r2SCAN run on PtCoF6 in R-3, at 3 GPa finished: V/N = 11.6 Å^3/atom; vs experiment: PtCoF6 (R-3) at ambient pressure: volume 12.46 Å³/atom (diffraction)
rigid-ion Morse (force field) run on Ba2GeO4 in I4/mmm, +2% uniaxial strain along [001] finished: V/N = 14.7 Å^3/atom
HISS run on HfMnH6 in R-3m finished: V/N = 6.5 Å^3/atom
PET-OMat-S (machine-learned potential) run on Ga2Al3PAs4 in Imm2 finished: V/N = 23.1 Å^3/atom
r2SCAN run on RhIr2Ta3Zr6 in Cmmm, +1.5% biaxial strain in the (100) plane finished: V/N = 19.3 Å^3/atom
r2SCAN+rVV10+SOC run on Ga3InP3Sb in P3m1, at 2 GPa finished: V/N = 22.8 Å^3/atom
PBEsol run on LaBiCu2O2Te2 in P4mm finished: V/N = 19.3 Å^3/atom
PBEsol run on InP in Cmc21 finished: V/N = 25.4 Å^3/atom; vs experiment: InP (F-43m): volume 25.27 Å³/atom (diffraction)